Calculated properties

Calculations on WVS3Te (P3m1) with LDA yield a density of states within about 0.2 eV of the Fermi energy of 0.560 states/eV per atom and a largest local spin magnetic moment μ$_{spin}$ of 0.018 Bohr magnetons.

With rev-vdW-DF2, we obtain for HfTiSe$_{3}$Te (P2$_{1}$/m) a volume per atom of 24.4 A^3/atom.

With GGA-PBEsol, we obtain for AlNbO$_{4}$ (P2$_{1}$) a volume per atom of 9.8 A^3/atom.

Calculations on Hf3Ni2Si3 (Cmcm) (+1.5% biaxial strain in the (001) plane) with optB88-vdW yield a density of states within about 0.4 eV of the Fermi energy of 0.464 states/eV per atom.

With HSE, we obtain for 2H-CuInO$_{2}$ (P6$_{3}$/mmc) a theoretical smallest valence-to-conduction band gap at the same k-point of 2.650 eV.

With LDA, we obtain for an isolated sheet of W$_{2}$S$_{3}$Se a directional harmonic mean hole mass ⟨1/m$_{h}$*⟩⁻¹ of 0.429 mₑ.

With GGA-PBEsol, we obtain for GeSi2O6 (C2) (+1.2% biaxial strain in the (010) plane) a theoretical smallest valence-to-conduction band gap at the same k-point of 4.421 eV.

Calculations on Ge$_{3}$Si$_{3}$N$_{8}$ (R-3m) (+3.6% uniaxial strain along [1-100], other dimensions held) with GGA-PBEsol yield an average nearest-neighbour interatomic distance of 1.859 angstrom, a shortest bond length from N to its first coordination sphere of 1.783 angstrom and a longest N bond length in the first coordination shell of 2.023 angstrom.

Calculations on Cd$_{5}$S$_{2}$Se$_{2}$Te (I-4m2) (-0.75% biaxial strain in the (100) plane) with Stillinger-Weber (force field) yield a volume per atom of 27.4 A^3/atom.

Calculations on In$_{4}$SeS$_{3}$ (P3m1) with GGA-PBEsol yield an electron effective mass m* of 0.11 mₑ.

Calculations on FeMoPBi (P3m1) (+3.38% shear strain between [0001] and [1-100]) with GGA-PBEsol yield a total magnetic moment per atom of 0.33 Bohr magnetons per atom.

Calculations on Fe3CoB2 (Fmm2) (+1.6% biaxial strain in the (010) plane) with r²SCAN yield a total magnetic moment per atom of 1.32 Bohr magnetons per atom.

Calculations on beta-Si$_{3}$N$_{4}$ with GGA-PBEsol yield a low-frequency dielectric constant of 8.2. Measurements on Si3N4 (P63/m) find a static permittivity of 7.9 (β, ceramic, 298 K).

Calculations on Sn2Pb5Si (P3m1) with PET-MAD-S 1.6 (machine-learned potential) yield a VRH shear modulus G of 13.81 GPa, a Young's modulus (Voigt–Reuss–Hill average) of 36.77 GPa, a c$_{11}$ of 55.60 GPa, a c$_{12}$ of 28.51 GPa, a c$_{13}$ of 23.49 GPa and a c$_{33}$ of 65.15 GPa.

Calculations on MgLa$_{2}$TiO$_{6}$ (P2$_{1}$/c) (-1.6% uniaxial strain along [100]) with GGA-PBEsol yield a longest La bond length in the first coordination shell of 2.761 angstrom and an average lateral strain of 0.547 %.

With PBE0@PBE, we obtain for ZrI$_{4}$ (P-43m) (+2% biaxial strain in the (001) plane, other dimensions held) a theoretical energy gap of 4.43 eV.

Calculations on rock-salt AlAs (Fm-3m) (-3% biaxial strain in the (001) plane) with GGA-PBEsol (remark: doubtful) yield a strain-induced change in total energy of 24.57 meV/atom.

Calculations on TaNb2CN2 (Imm2) (+1.5% biaxial strain in the (001) plane) with r²SCAN yield a longest C bond length in the first coordination shell of 2.228 angstrom and a lattice strain perpendicular to the (001) planes of -1.374 %.

With LDA, we obtain for LaAgO$_{2}$ (R-3m) (+2% uniaxial strain along [0001]) a strain-induced change in total energy of 3.554 meV/atom and a σ (uniaxial, tension positive) of 3.061 GPa.

With GGA-PBEsol, we obtain for Pb$_{3}$Ti$_{2}$SnO$_{9}$ (P4/mmm) a formation energy per atom of -2.08 eV per atom.

With HSE, we obtain for Ca$_{2}$TiSnO$_{6}$ (P4/mmm) a theoretical energy gap of 3.37 eV.

Calculations on TaAs (I4$_{1}$md) with GGA-PBEsol yield a VRH shear modulus G of 100.6 GPa, a Young's modulus (Voigt–Reuss–Hill average) of 256.7 GPa, a c$_{11}$ of 310.0 GPa, a c$_{12}$ of 167.4 GPa, a c$_{13}$ of 132.3 GPa and a c$_{33}$ of 255.5 GPa.

With GGA-PBEsol, we obtain for ScInN$_{2}$ (R-3m) (+3% biaxial strain in the (10-10) plane, other dimensions held) a theoretical energy gap of 1.56 eV.

Calculations on ZrSiO$_{4}$ (Cmmm) (at 6 GPa) with r²SCAN yield a volume per atom of 10.1 A^3/atom. When ZrSiO4 (I41/amd) at ambient pressure is measured, the volume is 10.91 Å³/atom (diffraction).

With LDA, we obtain for In$_{4}$Ga$_{2}$P$_{3}$As$_{3}$ (Cm) (+1.5% biaxial strain in the (001) plane) a lattice parameter along the a axis of 18.15 angstrom, a b lattice parameter of 4.150 angstrom, a cell parameter along the c axis of 8.112 angstrom, a D$_{calc}$ of 5.121 g/cc, an average nearest-neighbour interatomic distance of 2.479 angstrom and a shortest bond length from As to its first coordination sphere of 2.464 angstrom.

Calculations on Ti$_{3}$VO$_{8}$ (P6$_{3}$mc) with r²SCAN yield a theoretical energy gap of 0.00 eV.

With SevenNet-l3i5 (machine-learned potential), we obtain for ZrNbN2 (P-6m2) (+1.5% biaxial strain in the (0001) plane) (remark: without LO-TO splitting) a highest phonon wavenumber at q = 0 (without LO–TO splitting) of 687 1/cm.

With r2SCAN+rVV10, we obtain for Al$_{2}$InGaS$_{6}$ (R3) (at 6 GPa) a volume per atom of 17.5 A^3/atom.

With r²SCAN, we obtain for NaMgCoF$_{6}$ (C2) a largest local spin magnetic moment μ$_{spin}$ of 3.240 Bohr magnetons.

Calculations on Nb$_{2}$O$_{5}$ (I4/mmm) with r²SCAN yield a formation energy per atom of -2.72 eV per atom. Experimentally, Nb2O5 (phase not stated) has a formation enthalpy of -455.2 kcal/mol, or -2.82 eV/atom (298 K, combustion calorimetry).

Calculations on tetragonal perovskite BaTiO$_{3}$ (+1.2% uniaxial strain along [110]) with GGA-PBEsol yield a strain-induced change in total energy of 1.472 meV/atom and a σ (uniaxial, tension positive) of 3.176 GPa.

Calculations on an isolated sheet of NbTe$_{2}$ with MACE-MPA-0 (machine-learned potential) yield a mean 2D Young's modulus of 59.94 N/m.